Computed values

When CaCo₆O₁₂ in C2/m is calculated with r2SCAN+U, the mean atomic volume is 11.7 Å3/atom.
When CsTaTe₃ in P6₃/mmc is calculated with r2SCAN+rVV10, the mean atomic volume is 35.6 Å3/atom.
When Ca₂(BO₃)Cl in P2₁/c is calculated with DFT (r2SCAN), the mean atomic volume is 14.9 Å3/atom. Measurements on it find a volume of 14.96 Å³/atom (diffraction).
When sodium yttrium oxide in R-3m is calculated with DFT (r2SCAN), the mean atomic volume is 13.8 Å3/atom. Experimentally, NaYO2 (C2/c) has a volume of 13.62 Å³/atom (diffraction).
When hafnia in C2/m is calculated with DFT (r2SCAN), the mean atomic volume is 14.5 Å3/atom. Experiment gives HfO2 (P21/c) a volume of 11.53 Å³/atom (diffraction).
We ran r2SCAN+rVV10 on NaLiZnGeSe₄ in I-4 and found that its mean atomic volume is 24.3 Å3/atom.
When CuTa2O6 in Pbcn is calculated with DFT (r2SCAN), the mean atomic volume is 11.2 Å3/atom.
When monoclinic Gd2O3 in C2/m is calculated with DFT (r2SCAN), the mean atomic volume is 14.5 Å3/atom. As measured, Gd2O3 (Ia-3) has a volume of 15.80 Å³/atom (293 K, diffraction).
When Rb₂KCd₇TlIn₃Sb₁₃ in Cm is calculated with r2SCAN+rVV10, the mean atomic volume is 32.8 Å3/atom.
We ran DFT (r2SCAN) on CoAl(BO₃)₂ in P2₁/c and found that its mean atomic volume is 7.9 Å3/atom.
When Cs₂(NO₃)(N₃) in R3m is calculated with r2SCAN+rVV10, the mean atomic volume is 22.3 Å3/atom.
We ran DFT (r2SCAN) on Al₂Ti₂GeO₉ in C2/c and found that its mean atomic volume is 9.5 Å3/atom.
When Be2B2O5 in Cmc21 is calculated with DFT (r2SCAN), the mean atomic volume is 7.1 Å3/atom.
When W2C in Pbcn is calculated with DFT (r2SCAN), the mean atomic volume is 12.4 Å3/atom.
We ran r2SCAN+rVV10 on HgIn2Se4 in P-42m and found that its mean atomic volume is 28.6 Å3/atom. Experiment gives HgIn2Se4 (I-4) a volume of 28.00 Å³/atom (diffraction).
We ran r2SCAN+rVV10 on ZrTl₃ in I4/mmm and found that its mean atomic volume is 23.9 Å3/atom.
When Ac₈Sn₄O₃ in P4mm is calculated with r2SCAN+rVV10, the mean atomic volume is 31.3 Å3/atom.
We ran DFT (r2SCAN) on TaNb₂Sn in Cmcm and found that its mean atomic volume is 18.7 Å3/atom.
When NaZrSe₂ in R-3m is calculated with DFT (r2SCAN), the mean atomic volume is 22.6 Å3/atom.
We ran revTPSS on perovskite CaNiH₃ and found that its mean atomic volume is 8.7 Å3/atom. Experimentally, it has a volume of 8.96 Å³/atom (diffraction).
When ordered Sr₂Zr₀.₇₅Ti₀.₂₅GeO₆ in Pm-3m is calculated with DFT (r2SCAN), the mean atomic volume is 12.2 Å3/atom.
We ran DFT (r2SCAN) on YTa₂C₃ in P-3m1 and found that its mean atomic volume is 12.4 Å3/atom.
We ran r2SCAN+U on FeRh₁₅O₂₄ in P1 and found that its mean atomic volume is 10.1 Å3/atom.
When CuTeSe in P3m1 is calculated with vdW-DF3-opt2, the mean atomic volume is 20.8 Å3/atom.
We ran r2SCAN+rVV10 on chalcopyrite Ga₀.₅Al₀.₅N and found that its mean atomic volume is 10.8 Å3/atom.
We ran DFT (r2SCAN) on MgOs2O6 in C2/m and found that its mean atomic volume is 10.8 Å3/atom.
We ran r2SCAN+rVV10 on Sn2TeSe in P21/c and found that its mean atomic volume is 30.0 Å3/atom.
When TlSrSn2O6 in Fm-3m is calculated with r2SCAN+rVV10, the mean atomic volume is 13.3 Å3/atom.
When TiTaN₂ in P6₃/mmc is calculated with DFT-PBEsol, the mean atomic volume is 9.9 Å3/atom.
When ThPt₂Sn in P6₃/mmc is calculated with DFT (r2SCAN), the mean atomic volume is 21.6 Å3/atom.
When Li2NiGeO4 in C2/m is calculated with hybrid DFT (HSE06), the mean atomic volume is 8.7 Å3/atom.
We ran DFT (r2SCAN) on WFe₂B₃ in Cmcm and found that its mean atomic volume is 9.0 Å3/atom.